According to r²SCAN, Ti3MoSi4 (Pmmm) has a mean atomic volume of 14.4 Å³ per atom.
At the vdW-DF-C09 level, the strontium tin hafnium oxide SrSnHf2O6 (P4/mmm, no. 123) shows a mean atomic volume of 13.9 Å³ per atom.
Experimentally, Br3CsPb (orthorhombic perovskite, Pnma) has a bulk modulus of 17.5 GPa (300 K, high-pressure synchrotron powder XRD). According to GGA-PBEsol, cubic Br3CsPb (Pm-3m, no. 221) has an incompressibility of 22 GPa.
At the PET-OMat-S (machine-learned potential) level, Se3Sn2TeZn2 (Pmmm, no. 47) shows a mean atomic volume of 25.2 Å³ per atom.
According to GGA-PBE, CGeSnTa (Pmm2, no. 25) (on the lattice of GePbCSn) has an average distance from each atom to its closest neighbor of 2.354 Å and an average of the 2 shortest interatomic distances from the Ta site of 2.204 Å.
Experiment gives PdTe2 (trigonal CdI2 type, P-3m1) a Debye temperature of 202 K (single crystal, calorimetric, thermal relaxation calorimetry). At the GGA-PBEsol level, the palladium telluride PdTe2 (Pa-3, no. 205) shows a longitudinal wave velocity of the polycrystalline aggregate of 3.920 km s⁻¹, a polycrystalline transverse sound velocity of 1.863 km s⁻¹ and a Debye temperature ΘD from the average sound velocity of 217.3 K.
Experiment gives unstrained AlP (zincblende, F-43m) a smallest direct gap of 3.63 eV (4 K, optical). According to RPBE, zinc blende AlP (F-43m, no. 216) (-4.5% uniaxial strain along [110]) has a calculated Eg (direct) of 2.851 eV.
At the PET-OMat-S (machine-learned potential) level, the cesium gold manganese chloride Cs2AuMnCl6 (P-3m1, no. 164) (at 6 GPa) shows a mean atomic volume of 23.9 Å³ per atom.
When LaAlO3 (perovskite, R-3c) is measured, the band gap is 5.6 eV. At the HSE06@PBE level, LaAlO3 (P63/mmc) shows a calculated Eg (direct) of 4.900 eV.
At the r²SCAN level, intermetallic Mg14AlGa (Amm2, no. 38) (+1.5% shear strain between [100] and [001]) shows an electronic DOS in a window of about ±0.4 eV centered on the Fermi energy of 0.358 states/eV per atom.
At the GGA-PBE level, GeSi2 (P-3m1, no. 164) (+2.4% uniaxial strain along [1-100]) shows a directionally averaged hole effective mass (harmonic mean) of 0.164 m_e.
At the r²SCAN level, KRbBi2F8 (P2/m) (remark: doubtful) shows a directionally averaged hole effective mass (harmonic mean) of 2.886 m_e.
As measured, Au5Sn (R32) has a formation enthalpy of -34.8 kJ/mol (ζ′, hcp). According to r²SCAN, zeta′-Au5Sn (remark: doubtful: it includes the strain energy of another functional's geometry) has an enthalpy of formation of -0.01 eV atom⁻¹.
According to DFT-LDA, a 2D slab of CdMoO6Te (+0.5% biaxial strain in its plane) has a CBM depth below vacuum of 4.93 eV.
According to DFT-LDA, intermetallic Ba3Sn2 (P43212, no. 96) (+1% uniaxial strain along [001]) has a calculated Eg (direct) of 0.596 eV.
At the GGA-PBE level, the cadmium mercury telluride Cd6HgTe7 (R3m, no. 160) (remark: doubtful: the gap is so narrow that the bands may be inverted) shows a directionally averaged hole effective mass (harmonic mean) of 0.076 m_e.
In the lab, LiIn (Fd-3m) shows a volume of 19.53 Å³/atom (diffraction). At the revPBE+D3(BJ) level, intermetallic LiIn (Pm-3m, no. 221) shows a mean atomic volume of 18.0 Å³ per atom.
At the LAK level, the titanium vanadium niobium sulfide TiV2NbS8 (Cmm2, no. 35) shows an electronic DOS in a window of about ±0.4 eV centered on the Fermi energy of 0.602 states/eV per atom.
Experiment gives unstrained O3Y2 (Ia-3) a band gap of 5.6 eV (approximate). According to HSE06@PBE, bixbyite O3Y2 (+2.4% biaxial strain in the (001) plane) has a calculated Eg of 5.53 eV.
According to r²SCAN+D3(BJ), a 2D slab of BiSbTe3 (remark: doubtful) has an E_vac − E_VBM of 5.30 eV.
At the PET-OMat-S (machine-learned potential) level, the palladium nickel germanide Pd3NiGe4 (Pm, no. 6) shows an incompressibility of 122 GPa.
According to PBE+U, SrFe2Al2O7 (C2/c) has a mean atomic volume of 14.5 Å³ per atom.
According to GGA-PBEsol, N2OTiZr (Cm, no. 8) has a mean atomic volume of 10.8 Å³ per atom.
At the PBE+D3(BJ) level, Al4As3B4N4P (P-6m2, no. 187) (+3% biaxial strain in the (0001) plane) shows a total energy per atom referenced to zero strain of 42.96 meV atom⁻¹ and a mean in-plane stress σ∥ (positive = tensile) of 14.56 GPa.
At the GGA-PBEsol level, intermetallic Ni2RuCuAl2 (P-4m2, no. 115) (at 10 GPa) shows a relative volume variation of -6.091 %.
According to PBE+D3(BJ), the magnesium sulfide MgS2 (R-3m, no. 166) (started as R-3m) has a mean atomic volume of 20.6 Å³ per atom.
In experiments on HfO2 (Pbca), a = 5.06, b = 10.017, c = 5.228 Å (diffraction, on the paper's own axes). In experiments on unstrained HfO2 (tetragonal, P42/nmc), the density is 10.01 g/cm³ (high-temperature phase). According to GGA-PBEsol, orthorhombic-I HfO2 (-0.8% biaxial strain in the (001) plane) has a unit-cell parameter a of 5.094 Å, a lattice parameter b of 5.207 Å, a cell length c of 10.12 Å, a density ρ of 10.41 g/cm3, an average distance from each atom to its closest neighbor of 2.077 Å and a shortest O nearest-neighbour distance of 2.038 Å.
According to DFT-LDA, the scandium indium nitride ScInN2 (P4/mmm, no. 123) (+1% uniaxial strain along [110]) (remark: doubtful) has an average electron effective mass of 0.23 m_e.
According to GGA-PBEsol, As2Ga3In3N4 (Cm, no. 8) (+1% biaxial strain in the (001) plane) has a mean atomic volume of 16.9 Å³ per atom.
According to GGA-PBEsol, antiperovskite AlCLa3 has a density ρ of 5.598 g/cm3, an average distance from each atom to its closest neighbor of 2.779 Å, a unit-cell parameter a of 5.132 Å and an average of the 6 shortest interatomic distances from the C site of 2.566 Å.
At the GGA-PBE level, brownmillerite Sr2In2O5 (Ima2) (-2% uniaxial strain along [001]) shows a maximum distance from O to its first-shell neighbors of 2.141 Å and a strain averaged over the two transverse directions of 0.570 %.
According to LDA+SOC, the silver indium gallium carbide AgInGa2C2 (P-3m1, no. 164) (at 3 GPa) has an electronic DOS in a window of about ±0.2 eV centered on the Fermi energy of 0.263 states/eV per atom.